- Br6KO2W2 in No. 71: DFT-HSE06 largest sphere-integrated W moment magnitude 0.62 μB
- BiNiO6U in No. 147: DFT-HSE06 largest sphere-integrated Ni moment magnitude 1.68 μB
- Br3Cr in No. 148: DFT-HSE06 largest sphere-integrated Cr moment magnitude 2.93 μB; vs experiment: ordered moment = 2.74 μB (rhombohedral layered, for Cr, 6 K, neutron powder diffraction)
- Mn2PdCl8 in C2/m: DFT-HSE06 largest sphere-integrated Mn moment magnitude 3.68 μB
- Ni2MnCl6 in C2/m: DFT-HSE06 largest sphere-integrated Mn moment magnitude 4.48 μB, largest sphere-integrated Ni moment magnitude 1.69 μB, largest sphere-integrated Cl moment magnitude 0.14 μB
- FI6Li4Mn in No. 216: DFT-HSE06 largest sphere-integrated Mn moment magnitude 4.37 μB
- Br4CuZn in No. 82: DFT-HSE06 largest sphere-integrated Cu moment magnitude 0.59 μB
- Sc6Se8Zr in No. 225: DFT-HSE06 largest sphere-integrated Zr moment magnitude 0.20 μB
- Cs2O7SrU2 in No. 139: DFT-HSE06 largest sphere-integrated U moment magnitude 0.83 μB
- CrO8P2V in No. 1: DFT-HSE06 largest sphere-integrated Cr moment magnitude 2.53 μB, largest sphere-integrated V moment magnitude 1.49 μB
- K6P4Tc in No. 186: DFT-HSE06 largest sphere-integrated Tc moment magnitude 0.57 μB
- MgMnO6Te in No. 163: DFT-HSE06 largest sphere-integrated Mn moment magnitude 2.61 μB